Formula  Symmetry  System  experiment  Method  Remark  Result
low quartz (SiO2)  -  -  formation enthalpy -910.94 kJ/mol (alpha quartz)  MS2  doubtful: it includes the strain energy of another functional's geometry  E_f -2.91 eV per atom
AlGa3Sc3N7  Cm  -  -  DFT (PBEsol)  -  m_h* (harmonic average over directions) 0.439 m_e
Al3InSc2N6  Cm  under biaxial strain of -3% in the (001) plane  -  r2SCAN meta-GGA  -  largest N–ligand distance in the first coordination shell 2.790 Å; lattice strain Δd/d_0 of the (001) planes 3.871 %
HgCdSTe  R3m  +1.5% [1-100]/[0001] shear strain  -  PBEsol+D3  -  E(ε) − E(0) 0.159 meV atom⁻¹; shearing stress 0.131 GPa
Si5Ge4Sn  R3m  +1.6% biaxial strain in the (0001) plane  -  GFN1-xTB (tight binding)  -  E(ε) − E(0) 5.038 meV atom⁻¹; mean in-plane stress (negative in compression) 2.095 GPa
Ga2PAs  Cm  -  GaP0.5As0.5 (alloy, F-43m): smallest direct gap 2.04 eV (polycrystal, 1e+17 carriers per cm³, 300 K, electroreflectance)  r2SCAN meta-GGA  -  computed minimum direct band gap 1.603 eV
cubic perovskite AlBiO3  -  -  -  DFT (PBE)  -  computed minimum direct band gap 1.955 eV
SnGeSi2O8  Immm  +1.5% shear strain between [001] and [100]  -  DFT (PBE)  -  m_h* (harmonic average over directions) 1.480 m_e; E(ε) − E(0) 0.638 meV atom⁻¹; shearing stress 1.390 GPa
Fe2Cu2InAl  P-6m2  at 10 GPa  -  DFT (PBE)  -  lattice constant a 4.189 Å; lattice parameter c 5.147 Å; mass density 8.081 g/cc; mean NN distance 2.405 Å; shortest In nearest-neighbour distance 2.418 Å; largest In–ligand distance in the first coordination shell 2.786 Å
TiReS2Se2  P3m1  at 1.5 gigapascals  -  DFT-LDA  -  computed band gap 0.00 eV
Al4PAsSb2  Cm  under biaxial strain of +2% in the (100) plane  -  r2SCAN meta-GGA  -  frequency of the lowest Γ-point optical mode (negative values denote imaginary frequencies) 67.19 cm^-1
AlGaO3  Cm  -  -  PET-OMAD-S (machine-learned potential)  -  atomic volume 10.0 Å3/atom
InAl4GaN6  P3m1  -  -  DFT (PBEsol)  -  computed minimum direct band gap 1.434 eV
GeSi9  Cm  at 6 GPa  -  GFN1-xTB (tight binding)  -  atomic volume 20.9 Å3/atom
AlMn3C  Pm-3m  -  saturation moment per atom 0.75 μB (cubic perovskite)  r2SCAN meta-GGA  -  magnetic moment 1.85 Bohr magnetons per atom
cassiterite (SnO2)  -  -1.5% [100] uniaxial strain  unstrained SnO2 (P42/mnm): volume 11.91 Å³/atom (diffraction)  PW91  -  atomic volume 12.5 Å3/atom
GaSc2N3  I4/mmm  lattice fixed to that of Sc2AlN3  -  DFT (PBE)  -  mean NN distance 2.141 Å; mean distance d_avg of the 6 nearest atoms from the Ga site 2.190 Å
Sn3SiO8  Pmmm  -  -  HSE06 hybrid DFT  -  computed band gap 2.57 eV
Ti2AgZn  P4/mmm  -  -  MACE-MPA-0 (machine-learned potential)  -  E_f -0.05 eV per atom
Mo3S5Te  -  2D slab, +2% in-plane biaxial strain  -  GFN1-xTB (tight binding)  -  m_h* (harmonic average over directions) 1.283 m_e; E(ε) − E(0) 7.275 meV atom⁻¹; mean in-plane 2D stress (positive = tensile) 1.805 N/m
cubic NbNaO3  -  -  optical gap 3.29 eV (cubic, powder, polymerised gel synthesis, UV-visible absorption)  DFT (PBE)  -  computed band gap 1.50 eV
Mn2TiV2O8  P21/c  -  -  r2SCAN meta-GGA  -  magnetic moment 0.00 Bohr magnetons per atom
SnNi2  P6_3/mmc  -  -  DFT-LDA  without LO-TO splitting  top zone-centre optical mode 269 cm^-1
Ru2GeSi  P2_1  under biaxial strain of -3% in the (001) plane  -  DFT (PBEsol)  -  largest Ge–ligand distance in the first coordination shell 3.035 Å; lattice strain Δd/d_0 of the (001) planes 3.979 %
gamma-FeTiH2  Cmmm  -  -  MACE-MPA-0 (machine-learned potential)  -  E_f -0.33 eV per atom
TiTl2F6  P-3m1  -  -  LDA+U  -  atomic volume 14.7 Å3/atom
InTaScC  P6_3mc  -  -  LAK  -  computed band gap 0.00 eV
NiCu2Ag  F-43m  -  -  SevenNet-0 (machine-learned potential)  without LO-TO splitting  top zone-centre optical mode 213 cm^-1
TiPrO3  R-3c  +2% (0001) biaxial strain, out-of-plane dimension fixed  unstrained TiPrO3 (phase not stated): saturation moment per atom 0.1 μB (4.2 K, net moment of non-collinear magnetic structure, magnetization)  DFT (PBE)  -  magnetic moment 0.50 Bohr magnetons per atom
Ru2Co3Ag5  P-6m2  -  -  DFT (PBE)  -  atomic volume 14.9 Å3/atom
ZrHfN2  P-6m2  -1.5% [1-100] uniaxial strain  -  DFT (PBEsol)  doubtful  average Fermi velocity 4.853 10⁵ m/s
Hf2PbSiO8  P2  -  -  DFT-LDA  doubtful: it includes the strain energy of another functional's geometry  E_f -2.87 eV per atom